Simulation summary

orthorhombic Sb2GaP3 (No. 44), on the lattice of In2GaP3 by r2SCAN meta-GGA → electronic density of states near the Fermi level (within about 0.2 eV) 0.464 states/eV per atom
RhCu (R-3m) by DFT (PBE) → electronic density of states near the Fermi level (within about 0.2 eV) 1.403 states/eV per atom, ⟨vF⟩ 3.260 10⁵ m/s
trigonal GeSi3C4 (No. 156), -1.5% biaxial strain in the (0001) plane, other dimensions held by GFN1-xTB (tight binding) → strain energy Es 8.370 meV/atom, direction-averaged in-plane stress σip (positive for tension) -7.989 GPa
Hg2Cd5S6Te (R3m), on the lattice of Hg2Zn5S6Te by DFT (PBEsol) → average nearest-neighbor distance ⟨dNN⟩ 2.410 Å, average Cd-site bond length (4 nearest neighbors) 2.442 Å
monoclinic TiMoN2O2 (No. 12), +0.5% biaxial strain in the (010) plane by DFT (PBEsol) → me* 0.86 m0
Al2O3 (R-3), +1.6% biaxial strain in the (0001) plane, other dimensions held by PBE0@PBE → theoretical minimum direct band gap 7.892 eV [observed: unstrained Al2O3 (corundum (alpha), R-3c): optical gap = 8.8 eV (300 K, optical spectroscopy)]
tetragonal Ag-Al compound Ag3Al5 (No. 123), +1% biaxial strain in the (001) plane by WC → electronic density of states near the Fermi level (within about 0.2 eV) 0.337 states/eV per atom
gray selenium by DFT (PBE) → bulk elastic modulus 9 GPa [observed: bulk modulus = 9.1 GPa (hexagonal, 298 K)]
HfNi2Si2 (I4/mmm), +3% biaxial strain in the (100) plane, other dimensions held by DFT (PBEsol) → average nearest-neighbor distance ⟨dNN⟩ 2.410 Å, minimum first-shell distance around Hf 2.913 Å, maximum first-shell bond length around hafnium 3.156 Å
orthorhombic W2MoO9 (tungsten molybdenum oxide) (No. 65), -3% biaxial strain in the (001) plane by PET-OMat-S (machine-learned potential) → strain energy Es 39.60 meV/atom, direction-averaged in-plane stress σip (positive for tension) -14.43 GPa
monoclinic K6Si2O7 (No. 14), +1.6% uniaxial strain along [010] by r2SCAN meta-GGA → me* 0.48 m0
In2GaPAs2 (P3m1), +3% uniaxial strain along [0001], other dimensions held by DFT (PBEsol) → average nearest-neighbor distance ⟨dNN⟩ 2.539 Å, minimum first-shell distance around In 2.566 Å, maximum first-shell bond length around indium 2.694 Å
trigonal Hf3Ta2Se8Te2 (No. 156), at 1.5 GPa by PBE+D3(BJ) → mean atomic volume 22.8 Å³/atom
rhombohedral Ti-Ta-Nb-Ni compound TiTaNb2Ni8 (No. 160) by PET-OMat-S (machine-learned potential) → enthalpy of formation -0.24 eV per atom
tetragonal RuNiSi2 (ruthenium nickel silicide) (No. 123) by PET-OMat-S (machine-learned potential) (remark: without LO-TO splitting) → highest optical phonon frequency at Γ 434 cm⁻¹
Sc3TiAl2O9 (P4/mmm) by r2SCAN meta-GGA (remark: doubtful) → electronic density of states near the Fermi level (within about 0.4 eV) 0.216 states/eV per atom
monoclinic TiNi3Si3Ge (No. 6) by DFT (PBE) → enthalpy of formation -0.35 eV per atom
cubic CsO4Cl, +1% uniaxial strain along [110] by GW (G0W0@PBE) → theoretical E_gap 8.52 eV
AlB5N6 (P-62m), +3% uniaxial strain along [1-100] by GFN1-xTB (tight binding) (remark: doubtful: the result may have an error that comes from the set-up or the analysis) → directional harmonic mean hole mass ⟨1/mh*⟩⁻¹ 4.389 m0
orthorhombic CSi5 (No. 44), at 2 GPa by DFT (PBEsol) → theoretical E_gap 0.00 eV
hexagonal WMoSe2Te2 (No. 187), -2.4% biaxial strain in the (0001) plane by r2SCAN+rVV10 → me* 0.43 m0
8H-zinc sulfide, -2% biaxial strain in the (0001) plane by GLLB-SC → me* 0.21 m0 [observed: unstrained ZnS (phase not stated): electron mass = 0.27 m_e]
germanium telluride, two-dimensional crystal by PET-OMAD-S (machine-learned potential) → average in-plane Young's modulus Y2D 37.15 N/m
orthorhombic YScAl2N4 (yttrium scandium aluminum nitride) (No. 25), -1.5% biaxial strain in the (100) plane by DFT (PBE) → unit-cell parameter a 3.099 Å, unit cell dimension b 4.523 Å, lattice constant c 6.096 Å, theoretical density 4.739 g cm⁻³, average nearest-neighbor distance ⟨dNN⟩ 2.105 Å, minimum first-shell distance around Al 2.030 Å